{"compound": "Cd2STe", "space_group": "P3m1", "method": "CHGNet 0.3.0 (machine-learned potential)", "remark": "without LO-TO splitting", "top optical phonon [cm⁻¹]": 222}
{"compound": "Zn2Be2TeSe3", "space_group": "Pm, monoclinic", "system": "biaxially strained by -2% in the (100) plane", "method": "DFT (PBEsol)", "lowest optical phonon at the zone centre (negative if imaginary) [cm⁻¹]": 50.03, "mean electronic relative permittivity": 7.222, "long-wavelength refractive index (mean over directions)": 2.687}
{"compound": "Ir2Nb3Ta3", "space_group": "Pmm2, orthorhombic", "method": "DFT-LDA", "density of states within about 0.2 eV of the Fermi level [states/eV per atom]": 0.580}
{"compound": "In6Hg3Hf2La", "space_group": "C2/m, monoclinic", "method": "HSE06 hybrid DFT", "density of states within about 0.4 eV of the Fermi level [states/eV per atom]": 0.333}
{"compound": "Zn2BeSTe2", "space_group": "P6_3mc, hexagonal", "system": "biaxially strained by +3% in the (11-20) plane", "method": "HSE06 hybrid DFT", "strain normal to the (11-20) plane [%]": -1.716}
{"compound": "ZnPb2SeTe2", "space_group": "I-4m2, tetragonal", "method": "DFT-LDA", "energy of formation [eV per atom]": -0.2}
{"compound": "Pt4Ru3Fe", "space_group": "I4/mmm, tetragonal", "method": "r2SCAN meta-GGA", "remark": "not the ground state; doubtful", "elastic Debye temperature [K]": 393.9}
{"compound": "tricalcium tungstate", "space_group": "C2/m, monoclinic", "system": "-1.5% strain applied along the [100] axis", "method": "AK13", "mean electronic relative permittivity": 3.824, "long-wavelength refractive index (mean over directions)": 1.955}
{"compound": "RhCsFrF5", "space_group": "Pmmm, orthorhombic", "method": "HSE06 hybrid DFT", "volume [Å³ per atom]": 23}
{"compound": "TiLi2K2S4", "space_group": "C222, orthorhombic", "method": "RS-DDH+SOC", "calculated band gap [eV]": 4.3}
{"compound": "Mn4Fe2GeSi", "space_group": "P-4m2", "system": "at 16 GPa", "method": "SCAN+rVV10", "remark": "doubtful", "net moment [μB per atom]": 0.5}
{"compound": "Sr3InO", "space_group": "Pm-3m", "system": "+1% biaxial strain in the (001) plane", "method": "r2SCAN meta-GGA", "resistivity times mean free path, ρλ (along c) [10⁻¹⁶ Ω m²]": 18.76, "energy relative to the unstrained cell [meV/atom]": 0.187, "mean in-plane stress, positive in tension [GPa]": 0.214}
{"compound": "Ge2STe", "space_group": "R3m, rhombohedral", "system": "P = 6 GPa", "method": "rVV10", "remark": "without LO-TO splitting", "top optical phonon [cm⁻¹]": 216}
{"compound": "CuAu-ordered AlGaN2", "space_group": "P-4m2, tetragonal", "system": "P = 4 GPa", "method": "DFT (PBEsol)", "mean electron mass [electron masses]": 0.27}
{"compound": "lanthanum vanadate", "space_group": "I4_1/a, tetragonal", "system": "input structure in space group I41/a", "method": "HSE03", "calculated band gap [eV]": 4.4, "lab value": "LaVO4 (monoclinic monazite, P21/c): band gap = 3.5 eV (powder)"}
{"compound": "CaMn2As2", "space_group": "P-3m1", "system": "+3% biaxial strain in the (0001) plane, other dimensions held", "method": "SevenNet-l3i5 (machine-learned potential)", "remark": "not the ground state; without LO-TO splitting", "top optical phonon [cm⁻¹]": 230}
{"compound": "NaLi3Be2Te4", "space_group": "Cm", "method": "HSE06 hybrid DFT", "volume [Å³ per atom]": 23}
{"compound": "BaCaAlAu2", "space_group": "I-4m2", "method": "r2SCAN-L", "remark": "doubtful: it includes the strain energy of another functional's geometry", "energy of formation [eV per atom]": -0.6}
{"compound": "Zn2Cd3SeTe4", "space_group": "I-4m2, tetragonal", "method": "DFT-LDA", "energy of formation [eV per atom]": -0.3}
{"compound": "ScAgNiSn", "space_group": "F-43m", "method": "PET-OMat-S (machine-learned potential)", "energy of formation [eV per atom]": -0.4}
{"compound": "Al3B2P3As2", "space_group": "R3m, rhombohedral", "system": "biaxially strained by +0.75% in the (0001) plane", "method": "MACE-MPA-0 (machine-learned potential)", "volume [Å³ per atom]": 18}
{"compound": "LiBa4CuC2O10", "space_group": "I-42m", "method": "HSE06 hybrid DFT", "lattice constant a [Å]": 5.770, "lattice constant c [Å]": 15.26, "density [g/cm³]": 5.255, "mean distance to the nearest neighbour [Å]": 1.802, "shortest distance from O to its first shell of neighbours [Å]": 1.277, "longest distance from O to its first shell of neighbours [Å]": 1.842}
{"compound": "RhRuMnGe", "space_group": "F-43m, cubic", "method": "DFT (PBEsol)", "volume [Å³ per atom]": 13}
{"compound": "TiCdN2", "space_group": "R-3m, rhombohedral", "system": "using the CdHfN2 cell parameters", "method": "DFT-LDA", "calculated smallest direct gap [eV]": 0.969}